GGA-PBEsol predicts that a 2D sheet of YI3 has an electron affinity of 3.8 eV. MVS predicts that CaCoC2O6 (R-3) has a largest spin moment on one atom of 2.751 μB. TM gives a (100)-oriented Ta2Si surface (I4/mcm, #140) (15.3 Å film) a work function of 3.9 eV. r2SCAN meta-GGA predicts that a (11-20)-oriented RhRb2F6 surface (P-3m1, #164) (11.8 Å film) has an ionization energy of 6.2 eV. Measurements on CaGeO3 (Pnma) find a = 5.27, b = 7.447, c = 5.261 Å (single crystal, 295 K, single-crystal X-ray diffraction, on the paper's own axes). r2SCAN meta-GGA gives CaGeO3 perovskite (Pnma, #62) a lattice constant a of 5.286 Å, a lattice constant b of 7.448 Å and a lattice constant c of 5.261 Å. r²SCAN+D3(BJ) gives a 2D sheet of Sb3Se4 (C2/m, #12) (1 layer) a height between the outermost atoms of 10.02 Å, a lattice constant a of 3.939 Å and a lattice constant b of 7.648 Å. HSE06 hybrid DFT predicts that a neutral native oxygen interstitial (O(i)) in CuBa2TeO6 (I4/mmm, #139) (30-atom cell) has a density of states within about 0.4 eV of the Fermi level of 0.000 states/eV per atom, a net spin moment of the cell of 3 μB and a largest spin moment on one atom of 0.803 μB. DD-r²SCANH predicts that a neutral hydrogen interstitial (H(i)) in Ge2OF4 (Cc, #9) (28-atom cell) (remark: doubtful) has a computed widest gap near the Fermi level of 4.979 eV. r2SCAN meta-GGA gives a (010)-oriented Zn2BeS3 surface (Imm2, #44) (16.5 Å film) an ionization energy of 6.3 eV. DFT-LDA predicts that sulfur substituting for nitrogen (S(N)) (5-fold site) in CoCaBaN2 (C2/m, #12) (12.5% S) has a density of states within about 0.4 eV of the Fermi level of 0.614 states/eV per atom, a spin polarisation near the Fermi level of -23.40 %, a net spin moment of the cell of 3.257 μB and a largest spin moment on one atom of 0.707 μB. HSE06 hybrid DFT gives a neutral carbon vacancy defect (Vac(C)) in PbZr2C (P63/mmc, #194) (32-atom cell, from the pure elements) (remark: doubtful: it includes the strain energy of another functional's geometry) a formation energy of 3.4 eV. r²SCAN0 gives a neutral scandium vacancy defect (Vac(Sc)) (site 3 of 3) in ordered Sc0.625In0.375N (Amm2, #38) (32-atom cell) a computed gap between filled and empty levels of 0.000 eV. HSE06+D3(BJ) gives antimony substituting for selenium (Sb(Se)) (site 3 of 4) in AsSe2 (C2/m, #12) (1 in 24) a computed widest gap near the Fermi level of 0.784 eV and a computed gap between filled and empty levels of 0.000 eV. HSEsol predicts that a (010)-oriented Pb4SrSe5 surface (Immm, #71) (6.1 Å film) has a computed band gap of 1.8 eV. SCAN+rVV10 gives a (001)-oriented Cr2W surface (I4/mmm, #139) (4.4 Å film) a work function of 3.9 eV. mBEEF gives a (001)-oriented film of VHf4C5 (about 11 Å thick ({100} on the underlying cubic axes), with B for the outermost C) a work function of 4.9 eV.